DFT results

ScTaInC [P63mc], +1.6% biaxial strain in the (0001) plane by PBE → electronic density of states near the Fermi level (within about 0.2 eV) 0.272 states/eV per atom
W3ReS4Se4 [P-6m2, no. 187] by LDA → net magnetic moment μ 0.02 μB/atom
SnCSi6 [R3m] by PET-OMAD-S (machine-learned potential) → shear modulus (VRH average) 50.62 GPa, VRH Young's modulus 128.9 GPa, second-order elastic constant C11 177.4 GPa, second-order elastic constant C12 66.20 GPa, second-order elastic constant C13 51.50 GPa, second-order elastic constant C33 164.2 GPa
Pt8In2As [P4/mmm, no. 123] by PW91 → electronic density of states near the Fermi level (within about 0.4 eV) 0.406 states/eV per atom
Cd3SnTe4 [I4/mmm, no. 139] by PET-OMAD-S (machine-learned potential) → compression modulus 50 GPa
HInO2 [Pmn2_1, no. 31], -1.5% [001] uniaxial strain by PBEsol (remark: doubtful) → harmonic average of the effective mass of holes over crystal directions 1.105 m0
RuFe3C4 [R3, no. 146], biaxial ε∥ = -0.75%, (11-20) plane by AM05 (remark: doubtful: the gap is so narrow that the bands may be inverted) → harmonic average of the effective mass of holes over crystal directions 1.853 m0
geikielite (MgTiO3) [R-3], -1% uniaxial strain along [11-20] by PBEsol → mean atomic volume 10.2 A^3/atom [measured: unstrained MgTiO3 (R-3): volume = 10.26 Å³/atom (diffraction)]
ZnCdSe2 [P4mm], on the lattice of SnCdSe2 by LDA → electronic density of states near the Fermi level (within about 0.2 eV) 0.431 states/eV per atom, mean Fermi speed 4.164 10⁵ m/s
Sn2CSi5 [P-42m] by PBEsol → calculated electronic band gap 0.00 eV
BiSbS2I2 [Pmn21], +1.5% uniaxial strain along [100], other dimensions held by PBE+D3(BJ) → mean nearest-neighbor separation 2.770 Å, distance from bismuth to the closest atom in its first coordination shell 2.639 Å, longest Bi bond length in the first coordination shell 2.780 Å
SrZrO2I2 [P4mm, no. 99] by PBE (remark: doubtful: it includes the strain energy of another functional's geometry) → E_form -2.40 eV/atom
Fe3PtPdNi [Amm2, no. 38], uniaxially strained by +1.6% along [100], zero transverse strain by SevenNet-0 (machine-learned potential) → strain energy Es 2.148 meV atom⁻¹, uniaxial normal stress (compression negative) 3.316 GPa
TiBiRu2O6 [R3], +3% biaxial strain in the (11-20) plane by MACE-MPA-0 (machine-learned potential) → strain energy Es 7.579 meV atom⁻¹, average in-plane stress (tensile positive) 4.035 GPa
MnFe2Ni [C2/m, no. 12], biaxial ε∥ = +1%, (001) plane by PBEsol (remark: doubtful) → electronic density of states near the Fermi level (within about 0.2 eV) 1.492 states/eV per atom, mean Fermi speed 2.377 10⁵ m/s, spin polarization near the Fermi level -11.96 %, largest atomic spin magnetic moment 1.574 Bohr magnetons, strain energy Es 1.711 meV atom⁻¹, average in-plane stress (tensile positive) 2.755 GPa
Be2YN2Cl [P-6m2, no. 187], biaxial ε∥ = -0.8%, (0001) plane by PBEsol (remark: doubtful) → harmonic average of the effective mass of holes over crystal directions 1.105 m0